First-principles data

Q: What does PBEsol give for AlB2N3 (Imm2) (-1% uniaxial strain along [010])?
A: The E(ε) − E(0) is 1.342 meV atom⁻¹ and the σ_uniaxial (tensile > 0) is -5.853 GPa.

Task: estimate the MS-PBEl result for Cu₄ZrMg₃ (Im-3m) (remark: doubtful: it includes the strain energy of another functional's geometry).
Answer: formation energy 0.0 eV per atom

Task: estimate the PBEsol result for PbGe₂Te₃ (Cm) (+2% biaxial strain in the (001) plane).
Answer: lowest zone-centre optic mode frequency (negative when imaginary) 37.31 cm^-1

Q: What does PBEsol give for ordered Mg₀.₅Cd₀.₅S₀.₅Se₀.₅ (P3m1) (+2% biaxial strain in the (0001) plane)?
A: The E(ε) − E(0) is 5.153 meV atom⁻¹ and the average in-plane normal stress (+ tensile, − compressive) is 1.597 GPa.

Q: What does SOGGA give for In₂ScLaN₄ (C2/m)?
A: The computed VBM–CBM gap is 1.4 eV.

Task: estimate the HSE06 result for Nb4Mo (P-1).
Answer: computed VBM–CBM gap 0.0 eV

Task: estimate the PET-OMAD-S+D3(BJ) (machine-learned potential) result for ZnHgMgS₃ (P3m1).
Answer: B0 67 GPa

Q: What does HSE06 give for ordered Ga₁.₅Al₀.₅AsN (P3m1)?
A: The computed VBM–CBM gap is 0.0 eV.

Task: estimate the r2SCAN result for Al₃CuTa₄ (P3m1).
Answer: electronic density of states near the Fermi level (within about 0.2 eV) 0.688 states/eV per atom

Q: What does HSE06 give for NbTaTiC₃ (P4mm)?
A: The volume per atom is 11 Å^3/atom.

Task: estimate the PBEsol result for BaZrO3 (P63/mmc) (remark: without LO-TO splitting).
Answer: highest Γ-point phonon frequency 825 cm^-1
Measurements on BaZrO3 (cubic perovskite, Pm-3m) find a highest zone-centre phonon of 520 cm⁻¹ (ceramic, IR spectroscopy).

Q: What does HSE06 give for VHf₃N₄ (Pmm2) (remark: doubtful: it includes the strain energy of another functional's geometry)?
A: The formation energy is -1.5 eV per atom.